Task: estimate the HSE06 result for Pt₂Rh₃Ru₂ (space group C2/m, monoclinic).
Answer: calculated band gap 0.0 eV

Task: estimate the optPBE-vdW result for the Al₂In₂AsSb₃(010) surface (space group P1, triclinic) (4.4-Å-thick slab).
Answer: calculated band gap 1.3 eV

Q: What does HSE06@PBE give for a sheet of CdCl2 (space group R-3m) (1 layer)?
A: The calculated band gap is 5.3 eV.
In experiments on bulk CdCl2 (R-3m), the band gap is 6.4 eV (single crystal, near-normal-incidence reflectance).

Q: What does r²SCAN+SOC give for the CaSr₂BN₃(110) surface (space group P4/mmm, tetragonal) (5.2-Å-thick slab)?
A: The calculated band gap is 1.4 eV.

Q: What does HSE06 give for AlV₂TaNb₂ (space group C2/m, monoclinic)?
A: The calculated band gap is 0.0 eV.

Q: What does optB86b-vdW give for the YB₂C₂(101) surface (space group I4/mcm, tetragonal) (8.5-Å-thick slab)?
A: The calculated band gap is 0.0 eV.
Experiment gives bulk YB2C2 (phase not stated) a band gap of 0 eV (a metal, no gap).

Q: What does PBEsol+DMFT give for Ni₄Pt₄Co (space group I4/mmm, tetragonal)?
A: The calculated band gap is 0.0 eV.

Task: estimate the HSE03 result for Pt₂SnSTe₄Se (space group Cm, monoclinic).
Answer: calculated band gap 0.0 eV